Formula; Space group; System; Theory; Result; measured
BCaOs; P4/nmm, No. 129; -; PBEsol; volume per atom 21.1 Å³ per atom; -
Br5GaH2; P1, No. 1; -; r2SCAN+D4; "mass density 3.52 g/cm³; energy above the convex hull of competing phases 13 meV atom⁻¹"; -
BeIBr; Cmmm; -; rev-vdW-DF2; formation energy from the elements -0.77 eV/atom; -
CuY; Cmcm, No. 63; -; r2SCAN; volume per atom 21.5 Å³ per atom; -
AsLiScSi; P4/nmm, No. 129; -; r2SCAN; formation energy from the elements -0.79 eV/atom; -
Li2NiH4; Cmce; -; r2SCAN; magnetization M 0.00 Bohr magnetons per atom; -
wurtzite lithium fluoride; P6_3mc, No. 186; -; PBEsol; volume per atom 10.0 Å³ per atom; LiF (Fm-3m): volume 8.17 Å³/atom (diffraction)
MgZrO3; R3c; -; r2SCAN+rVV10; magnetization M 0.00 Bohr magnetons per atom; -
O9SnW3; P6/mmm, No. 191; -; r2SCAN; magnetization M 0.00 Bohr magnetons per atom; -
As6Ba3Cd2Mg4; P31m, No. 157; temperature: 300, bands: hse06, carriers: electrons, doping: 19; phonons at Γ and the response to a field (r2SCAN); "εs (AMSET input) 15.9; effective polar optical phonon energy 24 meV"; -
Br4MgRb2; I4/mmm, No. 139; -; DD-r2SCANH with spin-orbit coupling; difference between the lowest direct and fundamental band gaps (E_dir − Eg) in DD-r2SCANH 0.17 eV; -
Hg3Cd3Sb2Br6; P-3m1; -; r2SCAN+rVV10; "300 K lattice thermal conductivity (LTC) in the lowest-κ direction from r2SCAN Boltzmann transport calculations 0.62 W m⁻¹ K⁻¹; wave-like tunneling fraction of the lattice thermal conductivity at 300 K from r2SCAN with van der Waals corrections 15 %; mean relative phonon linewidth at 300 K (dispersion-corrected r2SCAN) 4.1 %; ratio of largest to smallest principal lattice thermal conductivity at 300 K from the phonon Boltzmann equation at the r²SCAN level 1.46; cutoff MFP giving half of the total lattice thermal conductivity at 300 K by the BTE with the r2SCAN meta-GGA 17.1 nm; isotope-pure κph at T = 300 K, averaged over directions (BTE, r2SCAN) 0.81 W m⁻¹ K⁻¹"; -